DFT results

1. Ga₆AlAs₃Sb₄ (No. 160): PBE unit cell dimension a 4.266 Å, c 73.04 Å, mass density 5.008 g cm⁻³, average distance from each atom to its closest neighbor 2.563 Å
2. alpha-cristobalite SiO₂ (No. 92): PBE ΔE (vs. C2 phase) -38.20 meV/atom
3. CaZrO₂I₂ (No. 99), at p = 2 GPa: PBE+D3(BJ) unit cell dimension a 3.780 Å, c 8.768 Å, mass density 5.529 g cm⁻³, average distance from each atom to its closest neighbor 2.504 Å
4. HfCoNi₂Si₄ (No. 6): SevenNet-l3i5 (machine-learned potential) ΔHf -0.5 eV/atom
5. Co₂Ni₂Cu (No. 160), under biaxial strain of -0.75% in the (0001) plane: LDA (remark: doubtful) (0001) out-of-plane strain 0.444 %
6. Au₃Cd (No. 221): optB88-vdW lowest zone-center optical phonon frequency (negative if imaginary) 70.08 cm-1
7. Cu₄Zn₄AsP₃ (No. 215): PBE D(E) averaged from about 0.4 eV below to about 0.4 eV above EF 0.090 states/eV per atom
8. Sr₃HfTiO₇ (No. 107), ε_[001] = -1.5%, uniaxial: MACE-MPA-0 (machine-learned potential) elastic strain energy 2.152 meV/atom, tension-positive uniaxial stress -3.291 GPa
9. Sn3GeSi2N8 (Pm): PET-MAD-S 1.6 (machine-learned potential) lowest zone-center optical phonon frequency (negative if imaginary) 77.90 cm-1
10. wurtzite InSb (No. 186), +1.5% strain along [1-100], no Poisson relaxation: LDA (remark: without LO-TO splitting) highest optical phonon frequency at Γ 182 cm-1; vs measured: unstrained InSb (zincblende, F-43m): highest zone-centre phonon 179.6 cm⁻¹ (300 K, polarized micro-Raman)
11. VMo₄Si₁₀ (No. 139): PET-OMAD-S (machine-learned potential) B0 196 GPa
12. Zr₃TiO₈ (No. 47): SevenNet-0 (machine-learned potential) average volume per atom 11 Å^3/atom
13. TaCr5N6 (P-6m2), -3% biaxial strain in the (0001) plane: MACE-MPA-0 (machine-learned potential) elastic strain energy 22.34 meV/atom, mean in-plane normal stress in the tension-positive convention -14.49 GPa
14. TiVGe₂ (No. 65): PBEsol mass density 6.867 g cm⁻³, average distance from each atom to its closest neighbor 2.538 Å, unit cell dimension a 3.509 Å, b lattice parameter 4.518 Å, c 7.445 Å, mean bond length between the V site and its 12 nearest neighbours 2.757 Å
15. Heusler MnNi2Ge (Fm-3m), at 7.5 GPa: SevenNet-0 (machine-learned potential) average volume per atom 12 Å^3/atom
16. BaPbSn₂O₆ (No. 123), ε_[110] = -0.8%, uniaxial: r2SCAN unit cell dimension a 4.098 Å, c 8.227 Å, mass density 8.151 g cm⁻³, average distance from each atom to its closest neighbor 2.215 Å, shortest O–neighbor distance in the first coordination shell 2.037 Å, first-shell O bond distance (max.) 2.076 Å